Computed values

compound  space group  system  functional  volume [Å³ per atom]  experiment
YFeGa  P4/nmm  -  rMS-RPBEl  19.1  -
monoclinic C4H2N4S4  C2/c, monoclinic  at 6 GPa  rVV10  11.6  C4H2N4S4 (C2/c) at ambient pressure: volume 15.05 Å³/atom (291 K, diffraction)
orthorhombic Y2HfO5  Cmcm, orthorhombic  (001) biaxial strain, ε = -1.2%  PET-OMat-S (machine-learned potential)  15.4  -
orthorhombic VPd5  Cmmm, orthorhombic  (100) biaxial strain, ε = -0.8%  PET-OMat-S (machine-learned potential)  14.8  -
triclinic C10H8N2O2S  P-1, triclinic  -  rVV10  10.2  volume 10.55 Å³/atom (100 K, diffraction)
Cd3Mg2Se4Te  R3m  -  DFT (r2SCAN)  29.1  -
trigonal PdNi4Cu4In3  P3m1, trigonal  at 3 GPa  DFT-PBEsol  13.1  -
rhombohedral SrMgS2O8  R-3, rhombohedral  -  SevenNet-l3i5 (machine-learned potential)  12.3  -